Computed values

Calculations on GeTiO4 in Cmmm with SevenNet-l3i5+D3(BJ) (machine-learned potential) yield a heat of formation of -2.39 eV atom⁻¹.
Calculations on ReWO$_{6}$ in P4/mmm, no. 123 with RPBE yield an electronic DOS in a window of about ±0.2 eV centered on the Fermi energy of 0.168 states/eV per atom.
With GGA-PBEsol, we obtain for GaInSeTe in Fmmm, no. 69 a lattice parameter a of 6.505 Å, a b of 11.32 Å, a c-axis lattice parameter of 11.57 Å, a ρ of 6.100 g/cm³ and a mean nearest-neighbour distance of 2.703 Å.
Calculations on Al$_{3}$PAsSb in P3m1, no. 156 with PBE0 yield a theoretical smallest valence-to-conduction band gap at the same k-point of 2.055 eV.
With GGA-PBEsol, we obtain for Ga$_{3}$InMg$_{2}$O$_{8}$ in R$\bar{3}$m, no. 166 (-0.8% biaxial strain parallel to (0001)) an E(ε) − E(0) of 1.622 meV atom⁻¹ and an average of the two in-plane principal stresses (tension taken as positive) of -2.674 GPa.
With PBE+D3(BJ), we obtain for Cd2SSe in R-3m (remark: doubtful) an electronic DOS in a window of about ±0.2 eV centered on the Fermi energy of 0.105 states/eV per atom.
With SCAN, we obtain for NbHf$_{5}$N$_{6}$ in P$\bar{3}$m1, no. 164 (+1% biaxial strain parallel to (0001)) an electronic DOS in a window of about ±0.4 eV centered on the Fermi energy of 0.305 states/eV per atom, an E(ε) − E(0) of 3.272 meV atom⁻¹ and an average of the two in-plane principal stresses (tension taken as positive) of 4.776 GPa.
When unstrained BiO2 (C2/c) is measured, the optical gap is 2.0 eV (at an unstated temperature). Calculations on BiO2 in P42/mnm (+1.2% uniaxial strain along [001]) with r2SCAN meta-GGA yield a theoretical bandgap of 0.00 eV.